First-principles data

1. intermetallic LaPdGa [P-6m2]: PET-OMAD-S (machine-learned potential) (remark: doubtful: it relaxed to a cell whose proportions differ from the given one's by over 8%; without LO-TO splitting) maximum zone-center phonon frequency (no LO-TO splitting) 175 1/cm
2. intermetallic FePt3Mg2 [P4/mmm]: DFT-PBEsol (remark: without LO-TO splitting) maximum zone-center phonon frequency (no LO-TO splitting) 333 1/cm
3. AgCs2GeBr5Cl [I4mm]: PET-OMAD-S (machine-learned potential) (remark: without LO-TO splitting) maximum zone-center phonon frequency (no LO-TO splitting) 192 1/cm
4. platinum gallium tin oxide (PtGa2SnO6) [R3]: MACE-MPA-0 (machine-learned potential) (remark: without LO-TO splitting) maximum zone-center phonon frequency (no LO-TO splitting) 573 1/cm
5. intermetallic ScMnRh2 [P4/mmm]: DFT-PBEsol (remark: without LO-TO splitting) maximum zone-center phonon frequency (no LO-TO splitting) 266 1/cm
6. tungsten manganese arsenide (WMnAs) [P4/nmm]: PET-OMat-S (machine-learned potential) (remark: not the ground state; without LO-TO splitting) maximum zone-center phonon frequency (no LO-TO splitting) 239 1/cm
7. carbon dioxide [P42/mnm], at 0.5 GPa: rVV10 (remark: without LO-TO splitting) maximum zone-center phonon frequency (no LO-TO splitting) 2275 1/cm [experimental value: CO2 (alpha-CO2 (cubic), Pa-3): highest zone-centre phonon = 2344 cm⁻¹ (film, 65 K, infrared transmission spectroscopy)]
8. indium aluminum oxide (InAlO3) [R3c], -0.5% (0001) biaxial strain: DFT-r2SCAN (remark: without LO-TO splitting) maximum zone-center phonon frequency (no LO-TO splitting) 705 1/cm
9. In3Ra2BaSi3H3 [R3]: DFT-PBEsol (remark: without LO-TO splitting) maximum zone-center phonon frequency (no LO-TO splitting) 980 1/cm
10. C2H5F6N2As [P21/c]: PET-MAD-S 1.6+D3(BJ) (machine-learned potential) (remark: without LO-TO splitting) maximum zone-center phonon frequency (no LO-TO splitting) 3413 1/cm
11. intermetallic Ti8Ni3Ag [P4/mmm]: PET-OMat-S (machine-learned potential) (remark: without LO-TO splitting) maximum zone-center phonon frequency (no LO-TO splitting) 305 1/cm
12. intermetallic AgNi3Au3In3 [P3m1]: SevenNet-l3i5 (machine-learned potential) (remark: without LO-TO splitting) maximum zone-center phonon frequency (no LO-TO splitting) 217 1/cm
13. LaInCl6 [C2/c]: MACE-MPA-0+D3(BJ) (machine-learned potential) (remark: without LO-TO splitting) maximum zone-center phonon frequency (no LO-TO splitting) 272 1/cm
14. Cs2Ca2AsSb [P4mm]: DFT-r2SCAN (remark: without LO-TO splitting) maximum zone-center phonon frequency (no LO-TO splitting) 205 1/cm
15. Hf3VCo4 [P4/mmm]: DFT-PBEsol (remark: without LO-TO splitting) maximum zone-center phonon frequency (no LO-TO splitting) 248 1/cm
16. Ta3HfSiC2 [Cmcm]: DFT-PBEsol (remark: without LO-TO splitting) maximum zone-center phonon frequency (no LO-TO splitting) 671 1/cm
17. intermetallic Cu3W13 [Amm2]: EAM (force field) (remark: without LO-TO splitting) maximum zone-center phonon frequency (no LO-TO splitting) 243 1/cm
18. intermetallic Co3PtAl2 [Cm]: EAM (force field) (remark: doubtful: it relaxed to a cell whose proportions differ from the given one's by over 8%; without LO-TO splitting) maximum zone-center phonon frequency (no LO-TO splitting) 318 1/cm
19. MgHg3S4 [P-43m]: DFT-PBEsol (remark: without LO-TO splitting) maximum zone-center phonon frequency (no LO-TO splitting) 327 1/cm
20. zinc-blende GaSb [F-43m], -1.6% biaxial strain in the (001) plane: PET-OMAD-S (machine-learned potential) (remark: without LO-TO splitting) maximum zone-center phonon frequency (no LO-TO splitting) 221 1/cm [experimental value: GaSb (F-43m): highest zone-centre phonon = 226 cm⁻¹ (by Raman scattering, on a bulk sample)]
21. intermetallic In9GaPb2 [P4/mmm]: PET-OMat-S (machine-learned potential) (remark: doubtful: it relaxed to a cell whose proportions differ from the given one's by over 8%; without LO-TO splitting) maximum zone-center phonon frequency (no LO-TO splitting) 101 1/cm
22. intermetallic La2LuScGa4 [P4/mmm]: PET-OMAD-S (machine-learned potential) (remark: without LO-TO splitting) maximum zone-center phonon frequency (no LO-TO splitting) 192 1/cm
23. Sr3Al2Sn4 [C2/m]: DFT-PBEsol (remark: without LO-TO splitting) maximum zone-center phonon frequency (no LO-TO splitting) 256 1/cm
24. Co3AlCu2 [Amm2]: MACE-MPA-0 (machine-learned potential) (remark: without LO-TO splitting) maximum zone-center phonon frequency (no LO-TO splitting) 292 1/cm
25. gamma-titanium monoaluminide, +1.5% uniaxial deformation along [110]: EAM (force field) (remark: without LO-TO splitting) maximum zone-center phonon frequency (no LO-TO splitting) 288 1/cm
26. BeCd5S3Se3 [P3m1]: PET-MAD-S 1.6 (machine-learned potential) (remark: without LO-TO splitting) maximum zone-center phonon frequency (no LO-TO splitting) 594 1/cm
27. In4NP2As [P3m1]: GFN1-xTB (tight binding) (remark: without LO-TO splitting) maximum zone-center phonon frequency (no LO-TO splitting) 409 1/cm
28. rhenium gallium carbide (Re2GaC) [P-6m2]: PET-OMAD-S (machine-learned potential) (remark: without LO-TO splitting) maximum zone-center phonon frequency (no LO-TO splitting) 681 1/cm
29. tantalum niobium nitride (TaNbN) [Cm]: PET-OMAD-S (machine-learned potential) (remark: without LO-TO splitting) maximum zone-center phonon frequency (no LO-TO splitting) 595 1/cm
30. KNiCl3 [Pm-3m]: DFT-HSE06 (remark: not the ground state; doubtful; without LO-TO splitting) maximum zone-center phonon frequency (no LO-TO splitting) 254 1/cm
31. magnesium zirconium carbide (MgZr3C) [Pm-3m]: MACE-MPA-0 (machine-learned potential) (remark: without LO-TO splitting) maximum zone-center phonon frequency (no LO-TO splitting) 334 1/cm
32. In7GaTe3Se5 [P3m1]: MACE-MPA-0+D3(BJ) (machine-learned potential) (remark: without LO-TO splitting) maximum zone-center phonon frequency (no LO-TO splitting) 234 1/cm